AM05 predicts that ScV₂N₂Br [P6̄m2, #187] has an energy of formation of -1.11 eV/atom.

r²SCAN gives MgHg₅S₆ [Cm, #8] an energy of formation of -0.46 eV/atom.

GGA-PBEsol predicts that Ag₂NiSn [Pmn2₁, #31] ((010)-plane biaxial strain: -2.4%) has a lattice constant a of 4.447 Å, a lattice constant b of 5.014 Å, a lattice constant c of 5.722 Å, a density of 10.23 g/cm³, a mean distance to the nearest neighbour of 2.729 Å and a shortest distance from Ag to its first shell of neighbours of 2.752 Å.

PET-MAD-S 1.6 (machine-learned potential) gives Y2InGaSe6 [P-3m1] an elastic constant C11 of 26.95 GPa, an elastic constant C12 of 65.33 GPa, an elastic constant C13 of 39.07 GPa, an elastic constant C33 of 82.85 GPa and an elastic constant C44 of 12.96 GPa.

GGA-PBEsol predicts that LaIrGe [I4₁md, #109] (-0.8% uniaxial strain parallel to [001]) has a density of states within about 0.2 eV of the Fermi level of 0.498 states/eV per atom, an energy relative to the unstrained cell of 0.206 meV/atom and a uniaxial stress, positive in tension of -0.847 GPa.

PET-OMAD-S (machine-learned potential) gives ordered Ge₁.₅Si₁.₅N₄ [R3̄m, #166] (+2.4% uniaxial strain parallel to [0001]) a volume of 9.2 Å³/atom.

HSE06@PBE gives AlYO₃ [P3m1, #156] (4 GPa) a theoretical band gap of 4.89 eV.

Experimentally, MnPtSb (F-43m) has a volume of 19.81 Å³/atom (diffraction). revPBE predicts that MnPtSb [F4̄3m, #216] has a volume of 20.7 Å³/atom.

PBE+D3(BJ) gives ordered Hf₀.₆Zr₀.₄S₂ [P3̄m1, #164] a lattice constant a of 3.616 Å, a lattice constant c of 28.69 Å, a density of 5.309 g/cm³, a mean distance to the nearest neighbour of 2.547 Å, a shortest distance from S to its first shell of neighbours of 2.544 Å and a longest distance from S to its first shell of neighbours of 2.551 Å.

GGA-PBE predicts that TaNbAsP [Imm2, #44] (biaxially strained by -3% in the (001) plane, cell otherwise fixed) has a mean distance to the nearest neighbour of 2.509 Å, a shortest distance from As to its first shell of neighbours of 2.551 Å and a longest distance from As to its first shell of neighbours of 2.580 Å.

In experiments on AlSb (F-43m), the band gap is 1.68 eV (27 K). PW91 gives B3 AlSb a theoretical band gap of 1.29 eV.

PET-OMat-S (machine-learned potential) gives Mg₂OsH₆ [Fm3̄m, #225] a volume of 8.3 Å³/atom.

GGA-PBE gives K3Re2OBr10 [I4/mmm] an energy of formation of -1.10 eV/atom.

GGA-PBE gives Li₂MgBi [P4/mmm, #123] a volume of 21.2 Å³/atom.

r²SCAN predicts that ZrNbGe₄ [F222, #22] has a density of states within about 0.2 eV of the Fermi level of 0.304 states/eV per atom.

GGA-PBEsol gives Ga₅AlP₆ [P3m1, #156] a theoretical smallest direct gap of 1.373 eV.